DFT results

DFT-HSE06 gives the (11-20) surface of PdNiCuIn2 in P3m1 (6.4 Å film) an average DOS within approximately ±0.2 eV of the Fermi level of 0.432 states/eV per atom.
DFT (LDA) predicts that Mn$_2$MgCl$_6$ in C2/m (remark: not the ground state; doubtful) has a hole effective mass m$_h$* harmonically averaged over directions of 2.918 m0.
DFT-HSE06 gives an Al dopant on a Si site in HfCo$_2$Si$_2$ in I4/mmm (1 in 10) an average DOS within approximately ±0.4 eV of the Fermi level of 0.286 states/eV per atom.
DFT-PBEsol gives ZnMgSi$_2$P$_4$ in I$\bar{4}$ a formation energy from the elements of -0.35 eV per atom.
PET-OMAD-S (machine-learned potential) predicts that an Al dopant on a Ga site in GaZnZr$_4$ in I422 (1 in 4) has a substitutional energy of 0.62 eV.
DFT (LDA) gives a neutral Pt-on-Te antisite (site 2 of 2) in Pt$_2$Se$_3$Te in P3m1 (36-atom cell) (remark: doubtful: the average over energy may be far from the value at the Fermi level itself, and can even change the other way) an average DOS within approximately ±0.4 eV of the Fermi level of 0.276 states/eV per atom.
MS0 gives a W dopant on a Zr site in Al$_5$Ni$_2$Zr in I4/mmm (1 in 5) an average DOS within approximately ±0.4 eV of the Fermi level of 0.286 states/eV per atom.
r2SCAN-L gives Ni substituting for Ag in AgInPtO4 in Imma (1 in 4) (remark: doubtful: the moment doesn't fit the electron count, so bands are partly filled on this k-mesh) a cell spin magnetic moment of 1.497 μB and a maximum local spin moment of 1.408 μB.
DFT-r2SCAN gives a neutral Si vacancy in PtGaSi in F-43m (48-atom cell) an average outward displacement of the defect's nearest neighbors of 0.188 Å and a largest host-atom relaxation distance of 0.188 Å.
DFT-r2SCAN gives MnNi5Sb in P4/mmm a lattice parameter a of 3.566 Å and a lattice parameter c of 7.188 Å.
DFT-HSE06 gives Mo$_2$Cu$_3$O$_9$ in P$\bar{1}$ a theoretical widest DOS gap near the Fermi level E$_F$ of 3.227 eV, a theoretical energy gap between occupied and unoccupied states of 3.227 eV and a maximum local spin moment of 0.765 μB. In experiments on Mo2Cu3O9 (monoclinic P2_1/m, P21/m), the ordered moment is 0.74 μB (for Cu, 1.6 K, neutron powder diffraction).
GFN1-xTB (tight binding) predicts that a Cl dopant on a Se site (4-fold site) in Ti$_3$Se$_4$ in P6$_3$/m (1 in 16) has an average DOS within approximately ±0.4 eV of the Fermi level of 2.899 states/eV per atom.
MACE-MPA-0 (machine-learned potential) gives a Cu dopant on a Ni site (site 2 of 3) in ZnNi$_4$Y$_2$As$_3$ in C222 (1 in 12) a substitutional energy of 0.50 eV.
r2SCAN+D3(BJ) predicts that an I dopant on a Se site (site 2 of 3) in W$_2$SSe$_3$ in Imm2 (16.7% I) has a lattice parameter a of 3.295 Å, a lattice parameter b of 26.89 Å, a lattice parameter c of 5.638 Å, a mean dopant–neighbour distance over the 3 closest atoms of 2.833 Å and a ΔV$_{atom}$/V$_{atom}$ of 4.517 %.
PET-OMat-S (machine-learned potential) gives a Ga dopant on a Pt site (next to 8 Ni and 4 Pt) in Ni$_5$Pt$_5$Co$_2$ in C2/m (1 in 15) a substitutional energy of -1.16 eV.
DFT-r2SCAN gives a neutral Ge vacancy (site 1 of 2) in MgZnGe3O8 in Cm (26-atom cell) a cell spin magnetic moment of 4 μB and a maximum local spin moment of 0.644 μB.
DFT-PBEsol predicts that VNbRbCsN$_4$ in F$\bar{4}$3m has an isotropic shear modulus μ (Hill approximation) of 33.31 GPa, a polycrystalline Young's modulus (Hill) of 90.42 GPa, a C$_{11}$ of 133.3 GPa, a C$_{12}$ of 91.95 GPa, a C$_{44}$ of 45.86 GPa and an ω$_{max}$(Γ) of the simulation cell of 1072 cm⁻¹.
DFT-PBEsol gives a neutral Fe self-interstitial in Fe$_2$Y$_3$Ge$_7$ in P2/m (24-atom cell, from the pure elements) a formation enthalpy of 1.83 eV.
DFT-PBEsol gives a thin (110)-oriented layer of AgFeZr$_4$ (about 9 Å thick) an average DOS within approximately ±0.2 eV of the Fermi level of 1.005 states/eV per atom.
DFT-r2SCAN predicts that Si substituting for P in monazite-type BiPO4 in P21/c (1 in 4) has a substitutional energy of 1.43 eV.
DFT-HSE06 gives the (11-20) surface of Ti2Ru3Sb2 in R3m (10.9 Å film) an IP of 4.17 eV.
DFT-PBEsol predicts that Li$_2$RbF$_3$(100) in I4/mmm (5.8 Å film) has a theoretical E$_g$^dir of 5.721 eV.
DFT-r2SCAN gives CaScHf2N4 in Imma a lattice parameter a of 6.464 Å, a lattice parameter b of 6.540 Å and a lattice parameter c of 9.193 Å.
MACE-MPA-0 (machine-learned potential) gives the neutral Au vacancy in AuPdPtMg in Pmmm (32-atom cell, from the pure elements) a formation enthalpy of 1.68 eV.
BLYP predicts that IrZr$_3$N in Cmcm has an average DOS within approximately ±0.4 eV of the Fermi level of 0.635 states/eV per atom.
DFT-PBEsol predicts that SnZn$_2$As$_3$(010) in Cc (6.1 Å film) has an E$_{surf}$ of 0.75 J m⁻².
DFT-PBEsol predicts that a Zn dopant on a Cu site (site 4 of 5) in Cu$_5$Pt$_6$ in P1 (1 in 15) has a substitutional energy of -0.79 eV.
DFT-PBEsol gives a vanadium dopant on a Cu site in chalcopyrite copper gallium ditelluride in I$\bar{4}$2d (1 in 10) a theoretical widest DOS gap near the Fermi level E$_F$ of 0.382 eV and a theoretical energy gap between occupied and unoccupied states of 0.000 eV. As measured, undoped CuGaTe2 (chalcopyrite, I-42d) has a band gap of 1.23 eV.
DFT-HSE06 gives In$_3$NiPt$_2$La$_3$(10$\bar{1}$0) in P$\bar{6}$2m (19.7 Å film) a theoretical VBM–CBM gap of 0.00 eV.
MACE-MPA-0 (machine-learned potential) gives Al$_2$Cu$_5$ in R$\bar{3}$m an isotropic shear modulus μ (Hill approximation) of 45.02 GPa, a polycrystalline Young's modulus (Hill) of 119.5 GPa, a C$_{11}$ of 177.6 GPa, a C$_{12}$ of 81.18 GPa, a C$_{13}$ of 72.74 GPa and a C$_{33}$ of 232.8 GPa.
DD-RSH-CAM gives a P dopant on a Se site in YSeF (yttrium selenide fluoride) in Pnma (1 in 8) (remark: doubtful: the moment doesn't fit the electron count, so bands are partly filled on this k-mesh) a theoretical widest DOS gap near the Fermi level E$_F$ of 2.673 eV, a theoretical energy gap between occupied and unoccupied states of 0.000 eV, a cell spin magnetic moment of 0.500 μB and a maximum local spin moment of 0.186 μB.
r2SCAN+rVV10+SOC predicts that a sheet of TaMoSe4 in Pmma (4 layers) has an average DOS within approximately ±0.2 eV of the Fermi level of 0.510 states/eV per atom.